According to r2SCAN, SiO$_2$ (space group No. 119) has a clamped-ion dielectric permittivity ε(∞) of 2.09. When SiO2 (α-quartz, P3121) is measured, the electronic permittivity is 2.4.
At the r2SCAN level, ThRu$_4$P$_{12}$ (space group No. 204) shows a volume per atom of 15 A^3/atom.
At the PBEsol level, Ca$_2$YNbO$_6$ (space group No. 146) (window: 120 400) shows a Raman shift of the strongest line from 120 to 400 cm⁻¹ of 206 cm-1, a dS/dΩ of the strongest Raman line within 120–400 cm⁻¹ of 101.0 10⁻⁹ per cm and steradian, a total Raman efficiency S$_{tot}$ in the 120–400 cm⁻¹ window without LO lines of 425.7 10⁻⁹ per cm and steradian, a Raman area ratio A$_{peak}$/A$_{total}$ (strongest peak within 120–400 cm⁻¹ over full spectrum) of 13 % and a maximum phonon frequency ω$_{max}$ at the Gamma point (no NAC) of 752 cm-1.
According to r²SCAN+rVV10, CuInSi$_2$As$_4$ (space group No. 82) has a formation enthalpy of -0.2 eV atom⁻¹.
According to r²SCAN+D4, YSeF (space group No. 63) has a mass per unit volume of 4.99 g/cm^3 and an energy above the convex hull of competing phases of 96 meV per atom.
At the r²SCAN+rVV10 level, LaOI (space group P4/nmm) shows a volume per atom of 26 A^3/atom. Experiment gives it a volume of 26.12 Å³/atom (diffraction).
According to HSE06, Rb2NaH2(BH4) (space group P3m1) has a calculated smallest direct gap of 4.25 eV.
According to HSE06+D3, WMo$_2$Te$_6$ (space group No. 8) has a formation enthalpy of -0.3 eV atom⁻¹.
According to r2SCAN, chalcopyrite CdSiAs2 (space group I-42d) has a volume per atom of 24 A^3/atom.
According to r²SCAN+rVV10, La$_2$CuAgI (space group No. 187) has a formation enthalpy of -0.6 eV atom⁻¹.
At the HSE06 level, HgIn$_2$S$_4$ thiospinel shows a calculated E$_{gap}$ of 1.4 eV. When it is measured, the band gap is 2.0 eV (spinel).
At the evGW0 level, Tl$_4$V$_2$O$_7$ (space group No. 164) shows a calculated E$_{gap}$ of 4.5 eV.
At the HSE06 level, Ac2ZnO4 (space group I4/mmm) shows a volume per atom of 15 A^3/atom.
According to r²SCAN+rVV10 with independent particles and HSE06's gap, where absorption reaches 1 per μm, KGe$_3$TaO$_9$ (space group No. 188) (gap: HSE06, wavelength: 589, thickness: 500) (remark: by direct transitions alone, 0.33 eV above the indirect gap) has a photon energy at which the absorption coefficient reaches 1 μm⁻¹ of 5.94 eV.
According to r2SCAN, HgOs3O9 (space group P-3m1) has a magnetic moment of 0.0 Bohr magnetons per atom.
According to r2SCAN, CaMg$_4$Ge$_3$ (space group No. 123) has a volume per atom of 22 A^3/atom.
According to r2SCAN, Zn2KF5 (space group Cmmm) has a mass per unit volume of 4.29 g/cm^3 and a cohesive energy of 3.73 eV atom⁻¹.
At the r²SCAN+rVV10 level, pyrochlore Hg$_2$Ta$_2$O$_7$ shows a static relative permittivity of 99.
According to r2SCAN, Ba2HgBr6 (space group Fm-3m) has a magnetic moment of 0.0 Bohr magnetons per atom.
At the r2SCAN level, CsRh$_3$S$_6$ (space group No. 162) shows a calculated E$_{gap}$ of 0.0 eV.
According to r2SCAN, CsRh$_2$As$_2$ (space group No. 139) has a smallest unscreened plasma frequency for any polarisation direction of 1.35 eV, a free-carrier plasma frequency along the direction where it is highest of 3.91 eV, a square root of the Fermi-surface average of v_F² of 5.88 10⁵ m/s, a ρ$_{0λ}$ of 27.3 10⁻¹⁶ Ω m², a resistivity times electron mean free path along the axis where the product is smallest of 19.3 10⁻¹⁶ Ω m² and a ρλ along the worst axis of 159.6 10⁻¹⁶ Ω m².
According to r2SCAN, Li2AlSi2 (space group I41/amd) has a mass per unit volume of 2.01 g/cm^3, an energy above the convex hull of competing phases of 250 meV per atom, a cohesive energy of 3.20 eV atom⁻¹ and a density of states at the Fermi level of 0.38 per eV per atom.
At the HSE06 level, Pb2SnClF5 (space group Cm) shows a calculated E$_{gap}$ of 3.9 eV.
According to r²SCAN+rVV10, Sr$_2$Lu$_3$As$_3$ (space group No. 139) has a mass per unit volume of 6.40 g/cm^3, an energy above the convex hull of competing phases of 63 meV per atom, a cohesive energy of 4.58 eV atom⁻¹ and a density of states at the Fermi level of 0.34 per eV per atom.
According to PBEsol, HfAl$_2$B$_6$ (space group No. 191) has a mass per unit volume of 6.16 g/cm^3 and a density of states at the Fermi level of 0.20 per eV per atom.
At the r²SCAN+rVV10 level, half-Heusler MgNiBi shows a formation enthalpy of -0.2 eV atom⁻¹.
At the r2SCAN level, Pd$_2$GaSi (space group No. 225) shows a volume per atom of 14 A^3/atom.
At the phonons alone in PBEsol, at 300 K level, BaPtAs (space group No. 194) shows a 300 K mean free path of conduction electrons of 2.3 nm.
At the r2SCAN level, IrO2 (space group P42/mnm) shows a formation enthalpy of -0.9 eV atom⁻¹. Measurements on IrO2 (P42/mnm) find a formation enthalpy of -57.7 kcal/mol (TiO2 type, 298 K).
According to r2SCAN, Hf$_2$Zr$_3$Sb$_3$Se (space group No. 193) has a magnetic moment of 0.0 Bohr magnetons per atom.
According to HSE06, BaCuScTe$_3$ (space group No. 63) has a calculated E$_{gap}$ of 0.9 eV.
At the PBEsol with the coupling to phonons level, LuYRh$_2$ (space group No. 225) shows a Sommerfeld coefficient of 4.42 mJ/(mol K²).